DFT results

| Formula | Space group | System | measured | Functional | Remark | Result |
|---|---|---|---|---|---|---|
| FeMnNi₂ | I4̄m2, no. 119 | - | - | PBE | - | density of states within about 0.2 eV of the Fermi level 0.757 states/eV per atom; mean Fermi velocity 2.927 10⁵ m/s; spin polarisation near the Fermi level -32.86 %; largest spin moment on one atom 3.255 μB |
| (112̄0)-oriented Cl₃CsNi surface | P6₃/mmc, no. 194 | 10.6 Å thick film | - | PBEsol | - | magnetic moment 0.40 μB per atom |
| löllingite (As₂Fe) | - | neutral Fe vacancy, in the arsenic-rich limit, using a cell of 24 atoms | - | PET-OMat-S (machine-learned potential) | - | formation energy 1.25 eV |
| Sb₂Se₂Te | R3m, no. 160 | 2D sheet, 3-layer-thick film | - | LDA | doubtful | electron affinity 4.58 eV |
| (112̄0)-oriented SSeZn₂ surface | R3m, no. 160 | 7.8 Å thick film | - | PW91 | - | calculated band gap 2.21 eV |
| GeO₈SiSn₂ | Pmmm, no. 47 | - | - | LDA | - | electron effective mass 0.22 electron masses |
| (112̄0)-oriented CdMg₂S₄Zn surface | P3m1, no. 156 | 4.0 Å thick film | - | PBE | - | ionization energy 6.45 eV |
| (110)-oriented NNbO surface | I4₁md, no. 109 | 4.2 Å thick film | - | HSE06@PBE | - | ionization energy 6.46 eV |
| InGaS2 | - | neutral Ga-on-In antisite in a sheet, 36-atom cell, from the pure elements | - | PBE | - | formation energy -0.34 eV |
| orthorhombic PW | - | - | - | PBEsol | - | density of states within about 0.2 eV of the Fermi level 0.402 states/eV per atom |
| Ga₃InO₆ | R3, no. 146 | neutral Ga vacancy (site 1 of 3), 40-site supercell | In0.5Ga1.5O3 (alloy, monoclinic beta-Ga2O3 type (dominant), C2/m): band gap 4.55 eV (film) | PBE | - | calculated widest gap near the Fermi level 1.580 eV; calculated gap between filled and empty levels 0.054 eV |
| GaAl2N3 | P2 | C substituting for N (next to 2 Al and 2 Ga), 1 in 12 | - | PBEsol+D3 | doubtful: it includes the strain energy of another functional's geometry | substitution energy 4.76 eV |
| (112̄0)-oriented Cd₂S₃Zn surface | P3m1, no. 156 | 6.1 Å thick film | - | PBE | - | electron affinity 4.05 eV |
| Al₁₀BGaN₁₂ | P1, no. 1 | - | - | PBE | - | volume 10.3 Å³ per atom |
| (110)-oriented CoTi surface | Pm3̄m, no. 221 | 16.6 Å thick film | - | PET-OMat-S (machine-learned potential) | - | surface energy 1.71 J/m² |
| MoN | P6₃/mmc, no. 194 | neutral interstitial O, in the molybdenum-rich limit, using a cell of 32 atoms | - | PBE | - | formation energy 2.99 eV |
| LiNbO3-type LiO₃Ta | - | W on the Ta site, 1 in every 8 substituted | - | r2SCAN | doubtful: it includes the strain energy of another functional's geometry | substitution energy 4.05 eV |
| rock-salt HfN | Fm-3m | (001) surface, 6.8 Å film | - | PBE | - | density of states within about 0.2 eV of the Fermi level 0.339 states/eV per atom |
| As₂NbO₁₀Ta | Pmc2₁, no. 26 | - | - | SevenNet-0+D3(BJ) (machine-learned potential) | - | highest zone-centre vibration of the computed cell 1048 cm⁻¹; energy of mixing from TaAsO5 and NbAsO5 in the Pnma structure 0.040 meV/atom |
| Mg₃Pb₂Se₆Sn | C2/m, no. 12 | - | - | PET-OMat-S (machine-learned potential) | - | bulk modulus 54 GPa |
| CGe₇ | P4̄3m, no. 215 | neutral C vacancy, 32-site supercell | - | GFN1-xTB (tight binding) | - | density of states within about 0.4 eV of the Fermi level 0.342 states/eV per atom |
| MoS₂Se₂Ta | P6̄m2, no. 187 | Bi on the S site, 1 in every 8 substituted | - | LDA | - | density of states within about 0.4 eV of the Fermi level 0.319 states/eV per atom |
| Al₃In₃N₈Y₂ | R3̄m, no. 166 | - | - | TPSS | doubtful: it includes the strain energy of another functional's geometry | energy of mixing from YIn3N4 and YAl3N4 in the R-3m structure 72.08 meV/atom |
| wurtzite AlN | P6₃mc, no. 186 | - | band gap 5.9 eV | HSE06+D3(BJ) | - | calculated band gap 5.49 eV |